compound  space group  case  observed  theory  remark  result
CsNaTe  P-6m2  -  -  AM05  -  directional harmonic mean hole mass ⟨1/mh*⟩⁻¹ 0.712 m_e
cubic perovskite CaFeO3  -  lattice fixed to that of SrFeO3  -  HSE  -  magnetic moment per atom 0.80 μB per atom
BrCsF2  R-3m  -  -  vdW-DF-cx  -  B0 20 GPa
AgGaPd2Sr  I-4m2  -  -  r2SCAN+rVV10  -  mean atomic volume 20.8 Å³/atom
Cd5HgSe3Te3  P3m1  -  -  Stillinger-Weber (force field)  -  mean atomic volume 30.7 Å³/atom
Cu2PtZn3  P4/mmm  lattice fixed to that of PtAu2Zn3  -  HSE  -  minimum optical phonon frequency ω_min at the Γ point (imaginary modes negative) 47.06 1/cm
ordered MgSe0.8Te0.2  R3m  -  -  HSE  -  electron effective mass m* 0.21 m_e
cubic antiperovskite Ca3GeO  Pm-3m  -  Ca3GeO (Imma): optical gap = 0.8 eV (from a Tauc plot for a direct gap, at room temperature, by diffuse reflectance, on a pressed powder)  SOGGA11  -  calculated minimum vertical band gap 0.494 eV
CsKSSb2SeTe2  P1  -  -  PET-MAD-S 1.6 (machine-learned potential)  -  isotropic aggregate VS 1.082 km s⁻¹; elastic Debye temperature θD 105.3 K
Cl6Cs2Ti  P-3m1  -  Cl6Cs2Ti (Fm-3m): volume = 29.64 Å³/atom (diffraction)  r2SCAN+SOC  -  mean atomic volume 29.9 Å³/atom
SnHf2SiO8  P2/m  -  -  vdW-DF3-opt2  -  directional harmonic mean hole mass ⟨1/mh*⟩⁻¹ 1.896 m_e
ordered Sn0.9Si0.1  R3m  (0001) biaxial strain, ε∥ = +3%, ε⊥ = 0  -  r²SCAN  without LO-TO splitting  highest phonon wavenumber at q = 0 (without LO–TO splitting) 309 1/cm
Al3CuNbTa  R3m  uniaxial [1-100] strain of +1%  -  WC  -  calculated energy gap 0.00 eV
Ag2SnZn  Cmmm  -  -  r²SCAN  -  mean atomic volume 18.8 Å³/atom
AuCuIn4  P4/mmm  biaxially strained by +1% in the (110) plane  -  HSE  -  minimum optical phonon frequency ω_min at the Γ point (imaginary modes negative) 63.36 1/cm
PbCd3SeS3  Cm  -  -  LAK  doubtful: it includes the strain energy of another functional's geometry  heat of formation -0.80 eV per atom